DFT results

Task: estimate the r2SCAN+rVV10 result for Al2SnO5 (Cmcm).
Answer: calculated largest eigenvalue gap in the neighborhood of the Fermi level 4.020 eV and calculated gap between the highest occupied and lowest unoccupied levels 4.020 eV

Q: What does HSE06 give for Cs2PdSb2 (C2/c)?
A: The calculated largest eigenvalue gap in the neighborhood of the Fermi level is 1.305 eV and the calculated gap between the highest occupied and lowest unoccupied levels is 1.305 eV.

Q: What does HSE12 give for neutral Sn(Si) (site 3 of 5) in ordered Sn0.25Si0.75 (P-4m2) (24-atom supercell)?
A: The calculated largest eigenvalue gap in the neighborhood of the Fermi level is 0.728 eV and the calculated gap between the highest occupied and lowest unoccupied levels is 0.728 eV.

Q: What does GW (G0W0@PBE) give for SnSSe (P3m1)?
A: The calculated largest eigenvalue gap in the neighborhood of the Fermi level is 1.069 eV and the calculated gap between the highest occupied and lowest unoccupied levels is 1.069 eV.
Experimentally, SnSSe (alloy, P-3m1) has a band gap of 1.59 eV (nanostructure, diffuse reflectance).

Task: estimate the HSE06 result for Pd(Ge) in strontium orthogermanate (Sr2GeO4) (P21/c) (1 of 4 replaced) (remark: doubtful).
Answer: calculated largest eigenvalue gap in the neighborhood of the Fermi level 1.861 eV

Task: estimate the PBEsol result for Zn(Mn) in Cs2MnF5 (P4/mmm) (1 of 4 replaced) (remark: not the ground state).
Answer: calculated largest eigenvalue gap in the neighborhood of the Fermi level 0.620 eV and calculated gap between the highest occupied and lowest unoccupied levels 0.620 eV

Task: estimate the PBEsol result for neutral Vac(S) (site 2 of 2) in BaCu2S2 (Pnma) (40-atom supercell).
Answer: calculated largest eigenvalue gap in the neighborhood of the Fermi level 0.500 eV and calculated gap between the highest occupied and lowest unoccupied levels 0.500 eV
In experiments on undoped BaCu2S2 (α, Pnma), the band gap is 2.3 eV.

Q: What does HSE06 give for F(O) (next to 3 Zr) in lead(II) zirconate (PbZrO3) (P21/c) (1 of 24 replaced)?
A: The calculated largest eigenvalue gap in the neighborhood of the Fermi level is 3.508 eV and the calculated gap between the highest occupied and lowest unoccupied levels is 0.000 eV.

Q: What does r2SCAN-L give for In(Sc) in CsScS2 (P63/mmc) (1 of 8 replaced)?
A: The calculated largest eigenvalue gap in the neighborhood of the Fermi level is 1.632 eV and the calculated gap between the highest occupied and lowest unoccupied levels is 1.632 eV.

Q: What does HSE12s give for neutral Sb(As) (site 1 of 4) in In4Al3As4Sb3 (Imm2) (28-atom supercell)?
A: The calculated largest eigenvalue gap in the neighborhood of the Fermi level is 0.852 eV and the calculated gap between the highest occupied and lowest unoccupied levels is 0.852 eV.

Task: estimate the r2SCAN+D4 result for RbLiZnO2 (C2/m).
Answer: calculated largest eigenvalue gap in the neighborhood of the Fermi level 2.866 eV and calculated gap between the highest occupied and lowest unoccupied levels 2.866 eV

Task: estimate the HISS result for neutral K(i) in KBaVF6 (P3m1) (27-atom supercell) (remark: doubtful).
Answer: calculated largest eigenvalue gap in the neighborhood of the Fermi level 3.418 eV